Computed values

compound, space group, measured, theory, cell volume per atom [Å³/atom]
Ni₂ZnAl₂, P3̄m1, -, PBEsol, 13
PtCu4Ga, P-3m1, -, SevenNet-l3i5 (machine-learned potential), 13
ZnIn2SnN4, Pmm2, -, PBEsol, 15
Ta₄Nb₂Al₇, R3m, -, r²SCAN, 16
Nb₂WRuO₈, Cmmm, -, r2SCAN+rVV10, 11
Li6La2Ag7Au, Pm, -, PET-MAD-S 1.6 (machine-learned potential), 19
Sc₂Ni₆Ge, C2/m, -, r²SCAN, 13
Al3Ga3As2Sb4, C222, -, HSE06, 22
WNbCr2C3, Cm, -, PBEsol, 10
CaSb, P6₃/mmc, -, HSEsol+SOC, 32
AgCuIn₂Se₄, I4̄2m, -, PBEsol, 26
Ba2NiF6, P-3m1, -, HSE06, 15
NaLi5Te2F2, I4/mmm, -, r²SCAN, 16
ZnAc₂O₄, I4/mmm, -, r²SCAN, 15
Ti₂Co₈CuNi, P4̄m2, -, PET-OMat-S (machine-learned potential), 12
BaMg2AuSi, I4mm, -, r²SCAN, 24
Ca2NCl, P63/mmc, -, HSE06, 19
Zn₂TaN₃, C2/m, -, r²SCAN, 10
Ag₃Sb, P6₃/mmc, Ag3Sb (Pmm2): volume 18.93 Å³/atom (diffraction), PBEsol, 19
Mg₄As₃P₅, P1, -, r²SCAN, 24
Nb, Fd3̄m, Nb (Im-3m): volume 18.56 Å³/atom (diffraction), PBEsol, 18
ScMo₅, Cmmm, -, MACE-MPA-0 (machine-learned potential), 16
Hf₇TiRu₂, P1, -, PET-MAD-S 1.6 (machine-learned potential), 20
BaLaAs, Fmmm, -, HSEsol, 32